Calculated properties

Experiment gives NiI2 (R-3m) an ordered moment of 1.6 μB (for Ni, at 4.2 K). When CdCl2-type NiI2 (R-3m) is calculated with DFT-r2SCAN (remark: not the ground state), the max. atomic spin moment ms is 1.424 Bohr magnetons.
When TaMoS4 (P-6m2) (+3.6% biaxial strain in the (0001) plane, other dimensions held) is calculated with RPBE, the DOS within ~0.2 eV of EF is 0.408 states/eV per atom.
When HgMg3S2Se2 (P3m1, #156) (-3% biaxial strain parallel to (11-20), zero out-of-plane strain) is calculated with DFT (LDA), the elastic strain energy is 17.50 meV/atom and the average in-plane stress (σxx + σyy)/2 (tensile > 0) is -3.954 GPa.
Measurements on unstrained Ta2O5 (phase not stated) find a band gap of 4.0 eV (approximate). We ran PBE0 on Ta2O5 (Pbam, #55) (biaxially strained by -1% in the (001) plane) and found that its theoretical bandgap is 5.22 eV.
We ran DFT (LDA) on Pb2HfZrO6 (P4/mmm, #123) (remark: doubtful) and found that its electron effective mass m* is 0.26 m₀.
We ran DFT-PBE on LiAuO (Fddd, #70) (pressurized to 5 GPa) and found that its theoretical bandgap is 0.43 eV.
We ran revPBE+D3(BJ) on ordered ZnS0.5Se0.5 (P-4m2, #115) and found that its bulk modulus B0 is 73 GPa.
When LuNbO4 (P-4m2) is calculated with DFT-PBE, the volume is 11.3 Å3/atom.
We ran DFT (LDA) on BiInGa2O6 (R3, #146) and found that its electron effective mass m* is 0.43 m₀.
We ran DFT-r2SCAN on Hf5CN4 (R-3m, #166) and found that its DOS within ~0.2 eV of EF is 0.294 states/eV per atom.
We ran DFT-r2SCAN on PtCu5 (C2/m) (remark: doubtful: it includes the strain energy of another functional's geometry) and found that its ΔHf is -0.08 eV atom⁻¹.
As measured, SrHfO3 (cubic perovskite, Pm-3m) at ambient pressure has a band gap of 6.1 eV. We ran HSEsol on cubic SrHfO3 (pressurized to 5 GPa) and found that its theoretical bandgap is 5.26 eV.